Q: What does GGA-PBEsol give for ScInAlN3 (I4mm) (+1% biaxial strain in the (001) plane)?
A: The length of lattice vector a is 3.181 Å, the lattice parameter c is 13.03 Å, the D$_{calc}$ is 5.761 g/cc, the ⟨d$_{NN}$⟩ is 2.064 Å, the minimum first-shell coordination distance d$_{min}$ of N is 2.016 Å and the largest N–ligand distance in the first coordination shell is 2.399 Å.

Task: estimate the rVV10 result for ZnSnS$_{2}$ (No. 6) (ε_[100] = +1%, uniaxial).
Answer: length of lattice vector a 4.483 Å, lattice parameter b 3.929 Å, lattice parameter c 6.115 Å, D$_{calc}$ 3.944 g/cc, ⟨d$_{NN}$⟩ 2.394 Å and minimum first-shell coordination distance d$_{min}$ of Sn 2.675 Å

Task: estimate the PET-OMat-S (machine-learned potential) result for NaAg4Sb2 (R-3m) (remark: without LO-TO splitting).
Answer: top zone-centre optical mode 141 cm-1

Q: What does GGA-PBE give for Sn$_{3}$PbO$_{4}$ (No. 8)?
A: The harmonic average of the effective mass of holes over crystal directions is 1.018 mₑ.

Q: What does DFT-LDA give for Hg$_{6}$ZnMgSeSTe$_{6}$ (No. 160) ((0001) plane strained biaxially by +1.5%) (remark: doubtful: the gap is so narrow that the bands may be crossed or inverted)?
A: The calculated E$_{g}$ (direct) is 0.067 eV.

Task: estimate the PET-OMAD-S (machine-learned potential) result for MoW$_{6}$Ta (No. 10).
Answer: ΔH$_{f}$ -0.03 eV atom⁻¹

Task: estimate the mBJ result for rhombohedral FeBiO$_{3}$ (No. 161) ((0001) plane strained biaxially by +2.4%).
Answer: largest atomic spin magnetic moment 4.001 Bohr magnetons
In experiments on unstrained FeBiO3 (R3c), the ordered moment is 3.8 μB (for Fe, approximate).

Task: estimate the HSE06@PBE result for ferroelectric TaLiO$_{3}$ (ε_[11$\bar{2}$0] = +0.75%, uniaxial).
Answer: calculated E$_{g}$ (direct) 5.625 eV
In experiments on unstrained TaLiO3 (R3c), the smallest direct gap is 4.9 eV (298 K).

Task: estimate the r²SCAN result for Ni$_{2}$TiSb (No. 194).
Answer: near-Fermi-level density of states (DOS, window half-width ≈ 0.2 eV) 0.683 states/eV per atom

Task: estimate the PBE+D3(BJ) result for W$_{3}$NbSe$_{8}$ (No. 44) (pressure: 2 GPa).
Answer: length of lattice vector a 3.294 Å, lattice parameter b 24.80 Å, lattice parameter c 5.706 Å, D$_{calc}$ 9.091 g/cc, ⟨d$_{NN}$⟩ 2.534 Å and minimum first-shell coordination distance d$_{min}$ of Se 2.526 Å

Q: What does GGA-PBE give for CdK$_{2}$Se$_{2}$O$_{6}$ (No. 166) (+1% biaxial strain in (0001), no Poisson relaxation)?
A: The calculated E$_{gap}$ is 3.38 eV.
In experiments on unstrained CdK2Se2O6 (R-3m), the band gap is 4.77 eV (powder, UV-vis diffuse reflectance).

Task: estimate the PET-OMat-S (machine-learned potential) result for NiCo$_{4}$Rh (No. 156).
Answer: lowest ω$_{opt}$(Γ) (< 0 if imaginary) 71.37 cm-1

Task: estimate the PET-OMAD-S (machine-learned potential) result for Ir$_{5}$B$_{4}$ (No. 194) ((0001) plane strained biaxially by +2%).
Answer: V/N 11.1 Å³/atom

Task: estimate the GGA-PBEsol result for ordered FeGa$_{1.5}$Al$_{1.5}$ (No. 10) ((001) plane strained biaxially by +1.5%).
Answer: calculated E$_{g}$ (direct) 0.597 eV

Task: estimate the GGA-PBEsol result for phenacite-type Ge$_{3}$N$_{4}$ (ε_[1$\bar{1}$00] = +1.2%, uniaxial).
Answer: average electron effective mass 0.25 mₑ

Task: estimate the optB88-vdW result for rock-salt LaS (Fm-3m).
Answer: B$_{0}$ 83 GPa
In experiments on it, the bulk modulus is 89 GPa.

Q: What does SevenNet-l3i5 (machine-learned potential) give for Al$_{3}$PAsSb (No. 156)?
A: The polycrystalline shear modulus in the Voigt-Reuss-Hill approximation is 28.31 GPa, the E$_{VRH}$ is 73.43 GPa, the C11 is 102.0 GPa, the C12 is 39.56 GPa, the C13 is 38.62 GPa and the C33 is 104.6 GPa.

Q: What does GGA-PBEsol give for ZnCuSrGe$_{2}$ (No. 119) ((001) plane strained biaxially by +1.5%) (remark: doubtful)?
A: The ε$_{⊥}$ (normal to the (001) plane) is -0.969 %.

Q: What does r²SCAN give for SiO$_{2}$ (No. 15) (remark: doubtful: it includes the strain energy of another functional's geometry)?
A: The ΔH$_{f}$ is -2.92 eV atom⁻¹.
In the lab, SiO2 (quartz, P3121) shows a formation enthalpy of -217.5 kcal/mol (298 K).

Q: What does GGA-PBE give for Zn$_{3}$V$_{4}$Ti (No. 72)?
A: The largest atomic spin magnetic moment is 0.410 Bohr magnetons.

Task: estimate the RPBE result for VTaCN (No. 157) (ε_[11$\bar{2}$0] = -1.5%, uniaxial).
Answer: near-Fermi-level density of states (DOS, window half-width ≈ 0.4 eV) 0.615 states/eV per atom

Q: What does GGA-PBE give for FeNi$_{3}$ (No. 166) (ε_[0001] = -1.2%, uniaxial)?
A: The near-Fermi-level density of states (DOS, window half-width ≈ 0.2 eV) is 1.188 states/eV per atom, the mean Fermi velocity ⟨v$_{F}$⟩ is 2.745 10⁵ m/s, the spin polarisation in the vicinity of the Fermi level is -65.06 % and the largest atomic spin magnetic moment is 2.439 Bohr magnetons.
In experiments on unstrained FeNi3 (Cu3Au type, Pm-3m), the ordered moment is 2.97 μB (for Fe, ordered, neutron diffraction).

Task: estimate the optB86b-vdW result for Zr$_{2}$NTe (No. 123).
Answer: near-Fermi-level density of states (DOS, window half-width ≈ 0.2 eV) 0.751 states/eV per atom and mean Fermi velocity ⟨v$_{F}$⟩ 5.779 10⁵ m/s

Q: What does GGA-PBEsol give for Nb$_{2}$C (No. 164) ((0001) plane strained biaxially by +1%)?
A: The lowest ω$_{opt}$(Γ) (< 0 if imaginary) is 153.1 cm-1.

Q: What does rev-vdW-DF2 give for ordered Cd$_{0.5}$Zn$_{0.5}$Se (No. 164) (lattice parameters set to CdZnTe$_{2}$ values)?
A: The average electron effective mass is 0.13 mₑ.

Task: estimate the MACE-MPA-0 (machine-learned potential) result for TaHf$_{2}$Sr$_{3}$O$_{9}$ (No. 123).
Answer: V/N 13.9 Å³/atom

Task: estimate the GGA-PBE result for BiZnPd$_{2}$ (No. 225) (lattice parameters set to Pd$_{2}$AgBi values).
Answer: C44 17.22 GPa, Hill-averaged Poisson ratio 0.425, polycrystalline longitudinal sound velocity 3.252 km/s, transverse wave speed c$_{T}$ in a polycrystalline solid 1.174 km/s and θ$_{D}$ from elastic constants 149.0 K

Q: What does DFT-LDA give for Sn$_{7}$Cu$_{3}$Ni$_{4}$ (No. 156)?
A: The near-Fermi-level density of states (DOS, window half-width ≈ 0.4 eV) is 0.743 states/eV per atom, the spin polarisation in the vicinity of the Fermi level is -4.68 % and the largest atomic spin magnetic moment is 0.100 Bohr magnetons.

Q: What does DFT-LDA give for GaAl3N4 (Pmm2) (remark: doubtful: it includes the strain energy of another functional's geometry)?
A: The ΔH$_{f}$ is -1.58 eV atom⁻¹.

Task: estimate the GGA-PBEsol result for TiAl$_{2}$O$_{5}$ (No. 36) (ε_[010] = +2%, uniaxial) (remark: doubtful).
Answer: harmonic average of the effective mass of holes over crystal directions 1.176 mₑ

Task: estimate the GGA-PBEsol result for TaNbIr2 (P4/mmm) (-0.8% biaxial strain in the (001) plane) (remark: without LO-TO splitting).
Answer: top zone-centre optical mode 224 cm-1

Q: What does GGA-PBE give for Bi$_{2}$ScLiO$_{7}$ (No. 5)?
A: The ΔH$_{f}$ is -1.52 eV atom⁻¹.